According to r²SCAN, the monoclinic Cs<sub>2</sub>NbBr<sub>2</sub>I<sub>4</sub>(001) surface [C2/m] (film 13.1 angstroms in thickness) has a surface energy γ of 0.0 J/m^2.
At the WC level, the (110) surface of Zr2Ru3PdSi3 [Amm2] (7.1 Å film) shows a D(E) averaged from about 0.2 eV below to about 0.2 eV above E<sub>F</sub> of 0.687 states/eV per atom.
In the lab, SnS2 (P-3m1) shows a = 3.638, c = 5.88 Å (CdI2 (brucite) type, one-layer hexagonal, single crystal, 300 K, single-crystal X-ray diffraction). At the r²SCAN+D3(BJ) level, 2H-tin(IV) sulfide shows a cell length a of 3.658 Å and a lattice constant c of 5.940 Å.
According to HSE06, orthorhombic RbAg<sub>2</sub>Cl<sub>3</sub> [Immm] has a volume of 28 Å3/atom.
At the r²SCAN level, the H<sub>i</sub><sup>×</sup> defect in tetragonal MgZr<sub>2</sub>In [I4/mmm] (32 atoms/cell) shows a maximum atomic displacement in the host lattice of 0.114 Å.
At the PBEsol level, the hexagonal Mo<sub>2</sub>Ru<sub>3</sub>Ni(11-20) surface [P-6m2] (film 5.4 angstroms in thickness) shows a net spin moment of 0.0 μB per atom.
When Ba2BiTaO6 (R-3) is measured, the band gap is 3.2 eV (film, 40 nm, optical absorption). According to HSE06, the Cs<sub>Ba</sub> defect in monoclinic Ba<sub>2</sub>BiTaO<sub>6</sub> (1 out of 6) has a calculated largest energy gap near the Fermi level of 3.781 eV and a calculated energy gap between occupied and unoccupied states of 0.000 eV.
At the HSE12s level, the orthorhombic Ru<sub>6</sub>Al<sub>5</sub>P(001) surface [Immm] (film 12.5 angstroms in thickness) shows a vacuum work function of 4.7 eV.
At the HSE06 level, the Ge<sub>Al</sub> defect in tetragonal TaAl [I4<sub>1</sub>/amd] (1 out of 18) shows a D(E) averaged from about 0.4 eV below to about 0.4 eV above E<sub>F</sub> of 0.446 states/eV per atom.
According to BEEF-vdW, the monoclinic ZnBi<sub>2</sub>O<sub>4</sub>(010) surface [C2/m] (film 6.8 angstroms in thickness) has a VBM depth below vacuum of 5.8 eV.
At the r²SCAN level, monoclinic Na<sub>2</sub>Li<sub>2</sub>Ta<sub>3</sub>NbTe<sub>8</sub> [Cm] (remark: doubtful) shows an electron band mass of 0.50 mₑ.
According to r²SCAN, the Mn<sub>Ni</sub> defect in orthorhombic BaNi<sub>2</sub>Cu<sub>3</sub> [Cmcm] (1 out of 8) has a D(E) averaged from about 0.4 eV below to about 0.4 eV above E<sub>F</sub> of 0.569 states/eV per atom, a spin polarization around the Fermi energy of -23.95 %, a total spin magnetic moment of the cell of 6.301 μB and a maximum atom-resolved spin moment of 3.934 μB.
According to r²SCAN, the Pb<sub>Mg</sub> defect (site 1 of 2) in hexagonal Mg<sub>2</sub>La [P6<sub>3</sub>/mmc] (1 out of 24) has a cell length a of 6.229 Å, a lattice constant c of 10.11 Å, an average bond length at the dopant site (6 nearest neighbors) of 3.164 Å and a relative change in volume per atom of -0.229 %.
According to MACE-MPA-0 (machine-learned potential), trigonal NaAgBaFeV<sub>2</sub>O<sub>8</sub> [P3m1] has a maximum phonon frequency at Γ (simulation cell) of 873.0 cm-1.
According to OFR2, the Ru<sub>Fe</sub> defect (site 2 of 3) in monoclinic Li<sub>4</sub>NbFe<sub>3</sub>O<sub>12</sub> [P2] (1 out of 6) (remark: not the ground state; doubtful: the run may have ended in a false, metastable or unconverged electronic or spin state) has a calculated energy gap between occupied and unoccupied states of 0.000 eV.
According to HSE06, Au3Ag2Sn3 [P63/mcm] has a D(E) averaged from about 0.4 eV below to about 0.4 eV above E<sub>F</sub> of 0.284 states/eV per atom.